Simulation summary

r²SCAN predicts that orthorhombic platinum monosilicide (remark: has imaginary modes; without LO-TO splitting) has an ω<sub>max</sub>(Γ) of 411 cm^-1.
r²SCAN gives K2Zn3O4 (C2/c) (remark: without LO-TO splitting) an ω<sub>max</sub>(Γ) of 641 cm^-1.
r²SCAN predicts that SrSnIrO6 (P-31c) (remark: without LO-TO splitting) has an ω<sub>max</sub>(Γ) of 704 cm^-1.
r2SCAN+U predicts that CoGaAlO<sub>4</sub> (P4<sub>1</sub>22, no. 91) (remark: without LO-TO splitting) has an ω<sub>max</sub>(Γ) of 747 cm^-1.
r2SCAN+U gives BiCrAsO<sub>6</sub> (C2, no. 5) (remark: without LO-TO splitting) an ω<sub>max</sub>(Γ) of 707 cm^-1.
r2SCAN+rVV10 predicts that SnGeSe<sub>2</sub> (Pmn2<sub>1</sub>, no. 31) (remark: without LO-TO splitting) has an ω<sub>max</sub>(Γ) of 221 cm^-1.
r2SCAN+rVV10 gives Ba2ZnBiP (P21/m) (remark: without LO-TO splitting) an ω<sub>max</sub>(Γ) of 351 cm^-1.
r²SCAN predicts that Sr2Zn2As3 (C2/m) (remark: without LO-TO splitting) has an ω<sub>max</sub>(Γ) of 241 cm^-1.
r²SCAN gives BaLaF<sub>5</sub> (P4/mmm, no. 123) (remark: without LO-TO splitting) an ω<sub>max</sub>(Γ) of 396 cm^-1.
r²SCAN predicts that alpha-tin(II) tungstate (remark: has imaginary modes; without LO-TO splitting) has an ω<sub>max</sub>(Γ) of 974 cm^-1. Experiment gives it a highest zone-centre phonon of 778 cm⁻¹ (powder, micro-Raman spectroscopy).
r²SCAN predicts that Li<sub>2</sub>PtGa (F-43m, no. 216) (remark: without LO-TO splitting) has an ω<sub>max</sub>(Γ) of 430 cm^-1.
r²SCAN predicts that La2HfO5 (Pnma) (remark: without LO-TO splitting) has an ω<sub>max</sub>(Γ) of 737 cm^-1.
r²SCAN gives AgCuF4 (P21/c) (remark: without LO-TO splitting) an ω<sub>max</sub>(Γ) of 538 cm^-1.
r²SCAN gives Yb<sub>2</sub>Ge<sub>2</sub>O<sub>7</sub> (ytterbium digermanate) (Fd-3m, no. 227) (remark: without LO-TO splitting) an ω<sub>max</sub>(Γ) of 774 cm^-1.
r²SCAN predicts that BaSb<sub>2</sub>Xe<sub>5</sub>F<sub>22</sub> (Fmmm, no. 69) (remark: has imaginary modes; without LO-TO splitting) has an ω<sub>max</sub>(Γ) of 653 cm^-1.
r²SCAN predicts that barite-type CaSO4 (Pnma) (remark: has imaginary modes; without LO-TO splitting) has an ω<sub>max</sub>(Γ) of 1249 cm^-1. Experiment gives CaSO4 (Cmcm) a highest zone-centre phonon of 1160 cm⁻¹ (Raman).
r²SCAN predicts that BaCuO<sub>2</sub>(O<sub>2</sub>) (P-1, no. 2) (remark: without LO-TO splitting) has an ω<sub>max</sub>(Γ) of 1180 cm^-1.
r²SCAN gives SrIrIn<sub>2</sub> (Cmcm, no. 63) (remark: without LO-TO splitting) an ω<sub>max</sub>(Γ) of 157 cm^-1.
r²SCAN predicts that YMgRh<sub>4</sub>In<sub>2</sub> (P4/mmm, no. 123) (remark: without LO-TO splitting) has an ω<sub>max</sub>(Γ) of 275 cm^-1.
r²SCAN gives LaNiSi (I41md) (remark: without LO-TO splitting) an ω<sub>max</sub>(Γ) of 302 cm^-1.
r²SCAN predicts that V<sub>8</sub>C<sub>7</sub> (P4<sub>3</sub>32, no. 212) (remark: without LO-TO splitting) has an ω<sub>max</sub>(Γ) of 811 cm^-1.
r2SCAN+U gives Ba<sub>3</sub>Sn<sub>2</sub>MoO<sub>9</sub> (C2/m, no. 12) (remark: without LO-TO splitting) an ω<sub>max</sub>(Γ) of 773 cm^-1.
r2SCAN+rVV10 predicts that RbSn<sub>2</sub>Br<sub>5</sub> (I4/mcm, no. 140) (remark: has imaginary modes; without LO-TO splitting) has an ω<sub>max</sub>(Γ) of 179 cm^-1.
r2SCAN+U predicts that Mg<sub>14</sub>CoVO<sub>16</sub> (Pmmm, no. 47) (remark: without LO-TO splitting) has an ω<sub>max</sub>(Γ) of 635 cm^-1.